Computed values

Compound	Symmetry	System	experiment	Functional	Remark	Result
VMo₄Si₃	I4/mcm, no. 140	-	-	r²SCAN	-	magnetization M 0.00 μB/atom
Sm₃(BO₃)S₃	P1̄, no. 2	-	-	HSE06	4f levels left out	theoretical minimum vertical gap between the valence and conduction bands 2.37 eV; theoretical E_g (with SOC) 2.31 eV
CaAl₂O₄	P2₁/m, no. 11	-	-	PBEsol	-	magnetization M 0.00 μB/atom
wurtz-stannite Li₂CdSnS₄	-	-	band gap = 3.26 eV (powder, diffuse reflectance)	HSE06	-	theoretical minimum vertical gap between the valence and conduction bands 3.07 eV
MgHfO₃	R3̄, no. 148	(0001) surface plane	-	r²SCAN	-	E_surf 1.07 J m⁻²
ilmenite CdSnO3	R-3	-	-	DD-r2SCANH with spin-orbit coupling	-	offset of the lowest direct gap above the band gap computed with DD-r²SCANH 0.07 eV
ordered W₀.₈₇₅Mo₀.₁₂₅Se₂	P6̄m2, no. 187	-	-	r2SCAN+rVV10	-	theoretical band gap 1.09 eV
HfPt8	I4/mmm	(110) surface	-	r2SCAN+rVV10	-	E_surf 2.31 J m⁻²
Bi₂TeSe₂	Pnma, no. 62	-	Bi2TeSe2 (alloy, R-3m): band gap = 0.25 eV (ARPES at 10-80 K)	evGW0 from r2SCAN	-	E_g^dir (evGW₀) 1.49 eV
AsTeSe₃	P2₁/m, no. 11	(102) surface plane	-	r2SCAN+rVV10	perhaps lowered by a distortion	E_surf 0.19 J m⁻²
Nb₂InC MAX phase	P6₃/mmc, no. 194	-	-	phonons alone in PBEsol, at 300 K	-	electron mean free path λ (300 K) 7.6 nm
Sr7W4O19	C2/m	-	-	DD-r2SCANH with spin-orbit coupling	-	offset of the lowest direct gap above the band gap computed with DD-r²SCANH 0.00 eV
WMo₈	I4/mmm, no. 139	-	-	Eliashberg theory (on r2SCAN's linear response, with PBEsol's spin-orbit correction)	-	product λ⟨ω²⟩ of EPC constant and mean square phonon frequency in r2SCAN, with any SOC correction 226 meV²; α²F-weighted log-average phonon energy from r2SCAN, including any correction for SOC 22.7 meV
Pd₅AgAs	P4/mmm, no. 123	-	-	r²SCAN	-	theoretical density 10.64 g cm⁻³; formation energy with respect to competing phases -3 meV atom⁻¹; energy of cohesion 4.00 eV per atom; total DOS at the Fermi energy 0.38 per eV per atom
CuCd2	Fddd	-	-	r²SCAN	-	product λ⟨ω²⟩ of EPC constant and mean square phonon frequency in r2SCAN, with any SOC correction 40 meV²; Allen–Dynes logarithmic average frequency 6.92 meV
TaI₄	C2/m, no. 12	-	-	HSE06+D3	-	volume 33.6 Å³ per atom
Pb2SnO4	P42/mbc	-	refractive index = 2.29 (lead-tin yellow type I, at 589 nm)	r2SCAN, of the electrons alone, at long wavelengths	-	Δn 0.017; refractive index (RI) 2.200
Ti₂SnC MAX phase	P6₃/mmc, no. 194	(101̄2) surface plane	-	r²SCAN	-	electron work function 3.39 eV
Sr3TeO6	P21/c	-	-	HSE06	-	theoretical minimum vertical gap between the valence and conduction bands 5.33 eV; theoretical E_g (with SOC) 5.15 eV
Fe₂Al₁₃	P1̄, no. 2	-	-	r²SCAN	-	volume 14.9 Å³ per atom
Ge2Te3	C2	-	-	r2SCAN+D4	-	theoretical density 5.10 g cm⁻³; formation energy with respect to competing phases 17 meV atom⁻¹
BiNbO₄	Pbcn, no. 60	-	BiNbO4 (phase not stated): band gap = 2.6 eV	HSE06	-	theoretical band gap 3.58 eV
MgMoO₄·H₂O	P1̄, no. 2	-	-	r²SCAN	-	shear modulus μ 32 GPa; tensile modulus 79 GPa
PaPt₂Al	Fm3̄m, no. 225	-	-	r2SCAN, from the optical spectrum	-	free-carrier plasma frequency ω_p 4.81 eV
tetragonal GeO₂	-	start: r²SCAN	band gap = 4.6 eV (rutile, single crystal, spectroscopic ellipsometry)	GW (G0W0@r2SCAN)	-	theoretical band gap 4.61 eV
zinc-blende CdSe	F4̄3m, no. 216	-	CdSe (P63mc): thermal conductivity = 7.2 W/(m K) (polycrystal, 295 K, less the electrons' part, laser flash)	Boltzmann equation in r2SCAN+rVV10	-	off-diagonal fraction κ_OD/κ_L at room temperature (BTE, r2SCAN) 2.08 %; r2SCAN Boltzmann-transport lattice thermal conductivity anisotropy (highest/lowest direction) at room temperature 1.00; κ_lat along the lowest-conductivity axis (T = 300 K, BTE, r²SCAN) 6.96 W/mK; average relative linewidth ⟨Γ/ω⟩ at room temperature from the r2SCAN phonon Boltzmann equation 2.57 %; Tr(κ_L)/3 at room temperature from DFT (r2SCAN) and the Boltzmann transport equation 6.96 W/mK
ZnIn₂S₄	R3m, no. 160	-	ZnIn2S4 ((III)a layered polytype, R3m): density = 4.42 g/cm³	r2SCAN+rVV10	-	theoretical density 4.42 g cm⁻³; formation energy with respect to competing phases 78 meV atom⁻¹; energy of cohesion 3.51 eV per atom
ScGeO	P4/nmm, no. 129	-	-	r²SCAN	-	theoretical density 4.74 g cm⁻³; formation energy with respect to competing phases 126 meV atom⁻¹; energy of cohesion 5.80 eV per atom; total DOS at the Fermi energy 0.19 per eV per atom
CaZnOS	P63mc	temperature: 300, grain: 20, mass of: Ca, mass: 150.0	-	Boltzmann equation in r2SCAN, with Ca's mass set to 150	-	orientation-averaged phonon thermal conductivity at room temperature from the Boltzmann transport equation using r²SCAN and a modified mass for one element 6.59 W/mK; lattice thermal conductivity along the most conductive direction at room temperature (BTE, r2SCAN, atomic mass of one element changed) 6.92 W/mK; lowest directional κ_L at room temperature (r2SCAN, phonon BTE, mass of one element altered) 5.92 W/mK; ratio of κ_ph along the most conductive direction to that along the least conductive at room temperature with one element assigned a different mass (Boltzmann transport, r²SCAN meta-GGA) 1.17; direction-averaged κ_L at room temperature without isotope scattering (r2SCAN phonon BTE, modified atomic mass for one element) 6.76 W/mK; mean relative phonon linewidth at room temperature (BTE, r2SCAN, one element's mass changed) 1.48 %
Cs₂BiHgI₆	Fm3̄m, no. 225	-	-	r2SCAN+rVV10, from the Fermi surface	-	mean intraband plasma frequency 2.47 eV
BiSb₄Te₇	P3̄m1, no. 164	-	-	optB86b-vdW	-	ΔE_f -0.10 eV per atom
CaAl₂S₄	R3̄m, no. 166	(0001) surface plane	-	r2SCAN+rVV10	-	E_surf 0.12 J m⁻²